First-principles data

alpha-magnesium hydride (uniaxially strained by -1% along [110]) was studied in GGA-PBEsol, where its Hill shear modulus equals 32.79 GPa, its E_Hill equals 81.52 GPa, its E_strained − E_unstrained equals 0.364 meV atom⁻¹, its Poisson's ratio (Hill) equals 0.243 and its polycrystalline longitudinal sound velocity equals 8.120 km s⁻¹.
Experiment gives Al (Fm-3m) a volume of 16.60 Å³/atom (diffraction). Within r²SCAN, Al (Fm-3m) is found to have a mean atomic volume of 15.9 Å^3/atom.